DFT results

- RbSnSb (R3m), on the lattice of RbSnAs: HSE12 calculated band gap 1.16 eV
- Pt2Mo-type VNi2, +1.6% equibiaxial strain in (010), other strain components zero: r²SCAN (remark: without LO-TO splitting) highest zone-center phonon frequency 262 cm⁻¹
- GeBi2Te4 (R-3m): rVV10 volume 33.9 Å³ per atom [measured: volume 29.61 Å³/atom (diffraction)]
- Mg2CdZnO4 (I-42m), +0.8% biaxial strain in the (001) plane: r²SCAN strain normal to the (001) plane -1.324 %
- RbAgSe (P63/mmc): evGW@r2SCAN calculated band gap 1.03 eV
- In2Ga3AlP6 (P3m1, trigonal): HSE calculated smallest direct gap 1.650 eV
- Sn4SiGe5 (Imm2, orthorhombic): GGA-PBEsol volume 27.0 Å³ per atom
- Sc4Au6CuPd (I4mm, tetragonal): SevenNet-0 (machine-learned potential) shear modulus (Hill average) 24.64 GPa, Young's modulus (Hill average) 69.04 GPa, elastic constant C11 148.7 GPa, elastic constant C12 88.71 GPa, elastic constant C13 101.6 GPa, elastic constant C33 167.8 GPa
- SrRhZn (P4/nmm): r2SCAN+rVV10 density of states within about 0.2 eV of the Fermi level 0.481 states/eV per atom
- CsS (P-6m2, hexagonal): HSE calculated band gap 2.52 eV
- Mg3CdSTe3 (R3m): r2SCAN+D3(BJ)-ATM (remark: without LO-TO splitting) highest zone-center phonon frequency 305 cm⁻¹
- Sc2S (P-3m1, trigonal), +3.6% axial strain in the [1-100] direction: PET-MAD-S 1.6 (machine-learned potential) lowest optical phonon at the zone centre (negative if imaginary) 177.8 cm⁻¹
- Hf2Ti2GeSi (P4mm, tetragonal): MACE-MPA-0 (machine-learned potential) formation energy -0.73 eV per atom
- Cd3Zn2Se2Te3 (R3m): Stillinger-Weber (force field) lowest optical phonon at the zone centre (negative if imaginary) 34.59 cm⁻¹
- SrPbSe2 (C2/m), on the lattice of SrSnSe2: GGA-PBEsol (remark: doubtful) mean electronic relative permittivity 13.49, long-wavelength refractive index (mean over directions) 3.673
- TeSe3O8 (C2, monoclinic): GGA-PBEsol formation energy -0.82 eV per atom
- trigonal BaSi2 (P-3m1), +5.4% shear strain between [0001] and [1-100]: HSE calculated band gap 0.00 eV [measured: unstrained BaSi2 (Pnma): band gap 1.3 eV]
- Cd3Mn2SeTe4 (I-4m2): PET-OMat-S+D3(BJ) (machine-learned potential) (remark: not the ground state) bulk modulus 42 GPa
- Ta3NbPt (Cm, monoclinic): GGA-PBEsol longitudinal speed of sound in a polycrystal 4.466 km/s, transverse speed of sound in a polycrystal 2.180 km/s, elastic Debye temperature 284.0 K
- NbMoCN (P-6m2, hexagonal): PET-OMat-S (machine-learned potential) bulk modulus 305 GPa
- zircon-type BiVO4: LDA calculated band gap 2.60 eV
- CuAl5 (Pmmm, orthorhombic): MACE-MPA-0 (machine-learned potential) shear modulus (Hill average) 21.71 GPa, Young's modulus (Hill average) 60.01 GPa, Poisson's ratio (Hill average) 0.382, longitudinal speed of sound in a polycrystal 5.675 km/s, transverse speed of sound in a polycrystal 2.479 km/s, elastic Debye temperature 333.9 K
- 2H-PbI2: HSE calculated band gap 2.95 eV [measured: band gap 2.5 eV (earlier measurements by other methods)]
- Nb6SbAl (Pm-3, cubic): GGA-PBEsol volume 17.5 Å³ per atom
- In2AlBAs4 (Amm2): r²SCAN (remark: without LO-TO splitting) highest zone-center phonon frequency 521 cm⁻¹
- Au6AgPd (Cmmm, orthorhombic), same cell size and shape as Au6LiAg: MS-B86bl density of states within about 0.2 eV of the Fermi level 0.326 states/eV per atom
- Ca2La2Ru (P4/mmm, tetragonal): PET-OMat-S (machine-learned potential) formation energy -0.12 eV per atom
- CaMn2As2 (P-3m1), +3% biaxial strain in the (0001) plane: HISS (remark: not the ground state) largest spin moment on one atom 4.678 μB, energy relative to the unstrained cell 16.78 meV/atom, mean in-plane stress, positive in tension 3.686 GPa
- Ti5NbC3 (P31m, trigonal): SevenNet-0 (machine-learned potential) volume 13.4 Å³ per atom
- HgZn2S3 (R3m, rhombohedral): LDA bulk modulus 74 GPa
- CsCuAlF6 (C2, monoclinic): PBEsol+D3 (remark: doubtful: it includes the strain energy of another functional's geometry) formation energy -2.71 eV per atom
- Mg3MoP4 (Pmn21, orthorhombic), -0.5% axial strain in the [100] direction: HSE (remark: without LO-TO splitting) highest zone-center phonon frequency 437 cm⁻¹